We ran HSE06 on antifluorite Na₂S and found that its computed E_gap is 3.58 eV.

We ran TPSS on CaMgTi₄O₈ in Amm2, #38 and found that its computed E_gap is 0.00 eV.

When AgAu₂PS₄ in I4̄2m, #121 is calculated with HISS, the computed E_gap is 1.75 eV.

We ran PET-OMat-S (machine-learned potential) on InSb-IV in Cmcm, #63 (+2.4% uniaxial deformation along [100], cell otherwise fixed) (remark: without LO-TO splitting) and found that its highest optical phonon frequency at Γ is 145 cm^-1. Experiment gives unstrained InSb (F-43m) a highest zone-centre phonon of 179.5 cm⁻¹ (300 K, THz-TDS and far-FTIR reflectivity).

When Zn₃Al₂S₅Se in R3, #146 ((0001) in-plane biaxial strain of -0.5%) is calculated with EV93, the average high-frequency dielectric constant is 5.034, the long-wavelength refractive index n_∞ averaged over polarisation directions is 2.244 and the Δn (n_e − n_o) is 0.019.

We ran HSE06 on ScTiNi4Al2 in P4/mmm (on the lattice of ScTiCu4Al2) and found that its mean density of states in a window of roughly ±0.2 eV centred on E_F is 0.452 states/eV per atom.

When Zr2Ag3 in P4/nmm is calculated with PBEsol, the mean density of states in a window of roughly ±0.2 eV centred on E_F is 0.630 states/eV per atom.

When LaAuIn₅ in P4/mmm, #123 is calculated with r2SCAN, the mean atomic volume is 25.6 Å^3/atom.

When InBSb2 in P-4m2 (+1.6% uniaxial strain along [001]) is calculated with HSE06, the computed E_gap is 0.00 eV.

When La₄Ni₃PtBi₄ in P4̄3m, #215 is calculated with mTASK, the reciprocal of the direction-averaged inverse hole effective mass is 0.085 m_0.

When Sc₂NiZn in P4/mmm, #123 is calculated with MS0, the formation enthalpy is -0.45 eV atom⁻¹.

We ran HSE06 on MgZn₄S₂Se₃ in R3m, #160 and found that its computed direct gap E_g,dir is 2.625 eV.